DFT results

tetragonal K₂TaNbO₆ (P4/mmm), under 15 GPa pressure by PBE => V/N 12.2 Å^3/atom
3R-WS₂ (R3m), +2% [0001] uniaxial strain, lateral dimensions fixed by r2SCAN+D3(BJ) => orientationally averaged effective hole mass (harmonic average) 0.691 m_e, strain energy per atom 0.988 meV atom⁻¹, uniaxial stress σ (positive in tension) 0.835 GPa [measured: WS2 (single-layer 2H, P63/mmc): hole mass = 0.45 m_e (monolayer, doped, 85 K, ARPES)]
tetragonal Pt₄AgLiIn₂ (P4/mmm), at the lattice parameters of Pt₄AgCuIn₂ by PBE => density of states within about 0.2 eV of the Fermi energy 0.296 states/eV per atom
trigonal GaB₃N₂P₂ (P3m1) by PBEsol => orientationally averaged effective hole mass (harmonic average) 0.387 m_e
cubic Al₄Sb₃As (P4̄3m) by LDA => V/N 26.8 Å^3/atom
tetragonal Mg₂HfZrO₆ (P4/mmm) by PBEsol => V/N 13.3 Å^3/atom
hexagonal NbWSe₄ (P6̄m2) by rVV10 => incompressibility 49 GPa
orthorhombic Hf₃ZrO₈ (Pmm2), +3% strain applied along the [010] axis by PBE => strain energy per atom 6.278 meV atom⁻¹, uniaxial stress σ (positive in tension) 6.011 GPa
monoclinic Y₃Sc₄InN₈ (Pm) by MACE-MPA-0 (machine-learned potential) => V/N 12.9 Å^3/atom
orthorhombic Ag₂CuAl₂ (Immm) by PBE => theoretical electronic band gap 0.00 eV
Ba5Ti4VO15 (Cmmm) by PBE+U => unit-cell parameter a 5.678 angstrom, length of lattice vector b 28.38 angstrom, cell parameter along the c axis 4.020 angstrom
trigonal HgZnSTe (P3m1), biaxially strained by +1.5% in the (0001) plane, cell otherwise fixed by r2SCAN (remark: doubtful: the gap is so narrow that the bands may be crossed or inverted) => theoretical minimum direct energy gap 0.072 eV
rhombohedral ReSSe (R3m) by optB88-vdW => incompressibility 40 GPa
tetragonal NiAgSi₄ (P4/mmm), under 6 GPa pressure by PBE => V/N 15.2 Å^3/atom
trigonal ScInYN₃ (P3̄m1), (0001) biaxial strain, ε = -0.75% by MACE-MPA-0+D3(BJ) (machine-learned potential) => V/N 12.7 Å^3/atom
orthorhombic CuInF₄ (Cmmm) by SevenNet-0 (machine-learned potential) => formation enthalpy -1.93 eV atom⁻¹
trigonal CdHgTe₂ (P3m1), under 4 GPa pressure by MACE-MPA-0+D3(BJ) (machine-learned potential) => V/N 32.4 Å^3/atom
cubic AgMnSi (F4̄3m) by PBEsol => V/N 17.3 Å^3/atom
Hf2VTiN4 (Cmmm) by PET-OMat-S (machine-learned potential) => V/N 10.7 Å^3/atom
monoclinic Cu₂SnS₃ (Cm), +1% strain applied along the [100] axis by r2SCAN => density of states within about 0.4 eV of the Fermi energy 0.325 states/eV per atom, strain energy per atom 0.309 meV atom⁻¹, uniaxial stress σ (positive in tension) 0.554 GPa
cubic Y₂CaS₄ (Fd3̄m) by PBE => density 3.019 g/cm3, average nearest-neighbor distance 2.725 angstrom, unit-cell parameter a 11.51 angstrom, average distance from the Y site to its 6 nearest neighbors 2.754 angstrom [measured: Y2CaS4 (Yb3S4 type, Pnma): density = 3.48 g/cm³ (low-temperature modification, X-ray)]
tetragonal Sn₂HfZrO₆ (P4/mmm), at the lattice parameters of Pb₂HfZrO₆ by PBEsol (remark: doubtful) => electron effective mass 0.24 m_e
Ta3B2Si (P-3m1) by LDA => density 12.39 g/cm3, average nearest-neighbor distance 2.301 angstrom, unit-cell parameter a 3.244 angstrom, cell parameter along the c axis 8.714 angstrom, average distance from the B site to its 6 nearest neighbors 2.257 angstrom
BaCaGa4O8 (Imm2) by PBEsol => theoretical minimum direct energy gap 3.118 eV